Calculated properties

formula; symmetry; case; theory; remark; result; measured
Zn3In2S6; P3m1; +0.75% uniaxial deformation along [1-100]; PET-OMat-S+D3(BJ) (machine-learned potential); -; "strain energy 0.283 meV/atom; uniaxial normal stress (compression negative) 0.567 GPa"; -
HfSnSi2O8; I-4m2; (001) in-plane biaxial strain of -1.2%; DFT-PBE; -; "strain energy 3.670 meV/atom; average in-plane normal stress (+ tensile, − compressive) -4.230 GPa"; -
BiYO2Te; I4mm; -; DFT (LDA); without LO-TO splitting; maximum zone-center phonon frequency (no LO-TO splitting) 477 cm-1; -
In3GaP4; P-43m; -3% uniaxial strain along [110]; PBE+D3; -; theoretical minimum direct energy gap 0.499 eV; In0.75Ga0.25P (P63mc): band gap = 1.6 eV (nanostructure, 10 K, photoluminescence assigned to band-to-band emission)